Calculated properties

DFT-HSE06 gives MnGa4 (space group Im-3m) (ε_biax = +2% in the (110) plane) (remark: not the ground state) a density of states within about 0.2 eV of the Fermi level of 0.271 states/eV per atom, a spin polarisation near the Fermi level of 45.60 % and a largest spin moment on one atom of 1.759 μB. Measurements on MnGa4 (Im-3m) find an ordered moment of 0.8 μB (for Mn, at 1.5 K, by neutron powder diffraction, on a polycrystal).

mBEEF predicts that Hf2MnOs3 (space group R-3m) has a magnetic moment of 0.39 μB per atom.

GW (G0W0 from r2SCAN) gives SbAlCl6 (space group C2/m) (-0.5% biaxial strain in the (010) plane) a computed smallest direct gap of 6.113 eV.

DFT-PBEsol predicts that In2ZrBr2I4 (space group C2/m) has an electron effective mass of 0.96 electron masses.

DFT-r2SCAN gives GaIn3AlN5 (space group R3m) an electron effective mass of 0.08 electron masses.

DFT-HSE06 gives La2Ni2O7 (space group Fd-3m) a formation energy of -1.86 eV per atom.

DFT-PBEsol predicts that Ti5ZnGe2 (space group I4/mmm) has a volume of 15.4 Å³ per atom.

MACE-MPA-0 (machine-learned potential) gives Ti2Cu3Ag3 (space group Pmm2) (ε_biax = -1.2% in the (001) plane) an energy relative to the unstrained cell of 2.650 meV/atom and a mean in-plane stress, positive in tension of -2.350 GPa.

HSE06+D3(BJ) gives p-chloranil (C6Cl4O2) (pressure: 4.5 GPa) (remark: doubtful) an electron effective mass of 2.22 electron masses.

DFT-r2SCAN predicts that Ca2V2S3O3 (space group Fmm2) (remark: not the ground state; doubtful: it relaxed to a cell whose proportions differ from the given one's by over 8%) has a volume of 15.8 Å³ per atom.

DFT-HSE06 gives ordered Rb1.5Na0.5AuSb (space group Pm) a computed smallest direct gap of 1.398 eV and a hole mass (harmonic mean over directions) of 1.282 m_e.

DFT-PBEsol gives Cd4PbTe5 (space group R-3m) (pressure: 3 GPa) a volume of 26.8 Å³ per atom.

DFT (LDA) gives phosphorus (space group R-3m) ([0001] axis strained uniaxially by +2.4%) a computed smallest direct gap of 3.035 eV. As measured, unstrained P (black phosphorus (orthorhombic, layered), Cmce) has a band gap of 0.28 eV (12 K, FTIR reflectivity).

BEEF-vdW gives ZrRuSi (space group Pnma) (+2.4% uniaxial strain along [001]) a density of states within about 0.4 eV of the Fermi level of 0.566 states/eV per atom.

SevenNet-0 (machine-learned potential) gives Tl2PbGe2Te4 (space group C2/m) a volume of 33.1 Å³ per atom.

DFT-r2SCAN predicts that CsAlS2 (space group C2/c) ([010] axis strained uniaxially by -0.75%) has a hole mass (harmonic mean over directions) of 1.944 m_e, an energy relative to the unstrained cell of 0.135 meV/atom and a uniaxial stress, positive in tension of -0.146 GPa.